DFT results

LaBiAl2O6 (space group R3)
functional: hybrid DFT (HSE06)
static k value: 57.9

ZrO(SO4) (space group P4/nmm)
functional: DFT (r2SCAN)
static k value: 31.1

BeWO4 (space group F-43m)
functional: DFT (r2SCAN)
static k value: 4.0

La2SiO4Se (space group Pbcm)
functional: hybrid DFT (HSE06)
static k value: 24.9

ScTaS4 (space group C2)
functional: DFT (r2SCAN)
static k value: 23.1

LiBeAs (space group P4/nmm)
functional: hybrid DFT (HSE06)
static k value: 14.9

BiSeCl (space group Pnma)
functional: r²SCAN+rVV10
static k value: 31.5

HoVO4 (space group I41/amd)
functional: DFT (r2SCAN)
static k value: 11.0
expt.: static permittivity = 13.3 (polycrystal, microwave dielectric measurement)

SrCaZr2O6 (space group P42mc)
functional: DFT (r2SCAN)
static k value: 38.6

LiF (space group Cmc21)
functional: DFT (r2SCAN)
static k value: 4.3
expt.: LiF (phase not stated): static permittivity = 8.9 (at 10 GHz, extrapolated from powder-resin mixtures with Lichtenecker's law, density corrected, powder-resin mixture measurements)

K2SeO3 (space group P-3)
functional: DFT (r2SCAN)
static k value: 6.2

GeOSe (space group Cmc21)
functional: r²SCAN+rVV10
static k value: 7.7